First-principles data

Calculations on CsHgNaSe2 (I-4m2) with r²SCAN yield a calculated band gap of 0.96 eV.
With HISS, we obtain for Cd2P4SiSn (I-4) (fixed Hg2SnSiP4 cell) a calculated E_g^dir of 2.409 eV.
Calculations on laitakarite (Bi4Se3) (ε_biax = +1% in the (0001) plane) with rVV10 yield a cell volume per atom of 32.1 A^3/atom. In the lab, unstrained Bi4Se3 (R-3m) shows a volume of 30.08 Å³/atom (diffraction).
Calculations on NiRhZn2 (Fm-3m) with mBEEF yield a cell volume per atom of 12.6 A^3/atom.
Calculations on Mo2V3 (I4/mmm) with HSE yield a N(E) within ~0.2 eV of E_F of 0.803 states/eV per atom.
With optPBE-vdW, we obtain for Co4P4SeS3 (R3) an orientationally averaged effective hole mass (harmonic average) of 0.501 m_e and an excess enthalpy over a mechanical mixture of P213 CoPS and P213 CoPSe of 11.40 meV per atom.
Calculations on As2O3 (Pnma) with rev-vdW-DF2 yield a calculated E_g^dir of 2.339 eV. As measured, As2O3 (monoclinic, P21/c) has a band gap of 4.0 eV.
With rVV10, we obtain for BrIIn2S2 (Pmm2) an enthalpy of formation of -0.79 eV atom⁻¹.
With HSE, we obtain for Al3BaMg (I-4m2) (under uniaxial strain of +2% in the [100] direction) a lowest zone-centre optic mode frequency (negative when imaginary) of 108.7 1/cm.
With GGA-PBEsol, we obtain for V7Pt (I4/mmm) an enthalpy of formation of -0.25 eV atom⁻¹.
Calculations on Zr4Si2CN (P-3m1) (-2.25% biaxial strain in the (0001) plane) with HSE yield a N(E) within ~0.2 eV of E_F of 0.268 states/eV per atom, an E_strained − E_unstrained of 13.97 meV per atom and an average in-plane stress (tensile positive) of -6.675 GPa.
Calculations on AlMo4NbPt2 (P-4m2) with GGA-PBEsol yield a N(E) within ~0.2 eV of E_F of 0.822 states/eV per atom, a Voigt–Reuss–Hill shear modulus of 86.24 GPa, a Young's modulus (Voigt–Reuss–Hill average) of 232.2 GPa, a C11 of 453.4 GPa, a C12 of 180.1 GPa and a C13 of 145.1 GPa.
Calculations on B20 CoSi (ε = +2.4% along [110], all other strain components zero) with PET-OMat-S (machine-learned potential) yield an E_strained − E_unstrained of 6.899 meV per atom and a tension-positive uniaxial stress of 8.162 GPa.
With r²SCAN, we obtain for CsNaMg2As2 (P4mm) a calculated E_g^dir of 1.283 eV.
Calculations on AlGa3P4 (P-4m2) with r²SCAN yield a calculated band gap of 1.88 eV.
With GLLB-SC, we obtain for MoN2Zn (P6_3/mmc) (ε_biax = +1% in the (0001) plane) a calculated E_g^dir of 1.698 eV.